MoWVSi6 (100) in Fmm2, thickness t = 6.8 Å / r2SCAN+SOC / density of states within about 0.2 eV of the Fermi level 0.831 states/eV per atom
Sn2GeS2Se4, As at the Se position (As_Se) (site 1 of 4) in a sheet, x_As = 12.5% / PBEsol (remark: doubtful) / work function 4.88 eV
GaB3As3Sb in Pmm2, neutral B on the As site (B_As) (site 2 of 3), cell size N_atoms = 32 / PBEsol / mean outward shift of the defect site's first shell of neighbours -0.314 Å / largest shift of a host atom 0.379 Å
Al2InPAs2 in I-4m2 / PBEsol / elastic constant C13 54.76 GPa / elastic constant C33 99.67 GPa / elastic constant C44 46.03 GPa / Poisson's ratio (Hill average) 0.284 / Vickers hardness (empirical estimate) 5.404 GPa / longitudinal speed of sound in a polycrystal 5.378 km/s
WCu2S2Se2 in Fmm2 / LDA+U / mean electron effective mass 0.94 electron masses
Si4C3Ge in Amm2, neutral native Ge interstitial (Ge_i), cell size N_atoms = 48 / r2SCAN / density of states within about 0.4 eV of the Fermi level 0.072 states/eV per atom
NbSi3C4 in R3m, neutral Nb-on-Si antisite (site 1 of 3), 32-atom cell, from the pure elements / r2SCAN / formation energy 1.60 eV
δ-tungsten mononitride (11-20) in P-6m2, thickness t = 7.1 Å / PBEsol / density of states within about 0.2 eV of the Fermi level 0.631 states/eV per atom
MoWC (11-20) in R3m, thickness t = 7.5 Å / PW91 (remark: doubtful: it includes the strain energy of another functional's geometry) / surface energy 3.19 J/m²
Si3Ge2C3 (110) in Fmm2, thickness t = 11.9 Å / MS2 (remark: doubtful: it includes the strain energy of another functional's geometry) / surface energy 1.87 J/m²
Zn2Pt2InMg in Imm2 / PBEsol / density 11.27 g/cm³ / mean distance to the nearest neighbour 2.672 Å / mean distance from Mg to its 16 nearest neighbours 3.065 Å / mean distance from In to its 16 nearest neighbours 3.065 Å
ordered In0.75Ga0.25N (010) in Cm, thickness t = 3.4 Å / MACE-MPA-0 (machine-learned potential) / surface energy 0.98 J/m²
hexagonal Laves phase Al2Hf, neutral Hf on the Al site (Hf_Al) (site 1 of 2), cell size N_atoms = 36 / r2SCAN / density of states within about 0.4 eV of the Fermi level 0.437 states/eV per atom
WC-type niobium nitride (11-20), thickness t = 7.4 Å / vdW-DF / work function 3.73 eV [measured: NbN (phase not stated): work function = 3.92 eV]
ordered GaP0.5As0.25Sb0.25 in Amm2, Ge at the As position (Ge_As), 1/4 substitution / r2SCAN / substitution energy 1.12 eV
3R-molybdenum disulfide / r2SCAN+rVV10 / hole mass (harmonic mean over directions) 0.643 m_e [measured: MoS2 (2H, P63/mmc): hole mass = 0.8 m_e (in the basal plane, 20 K, ARPES)]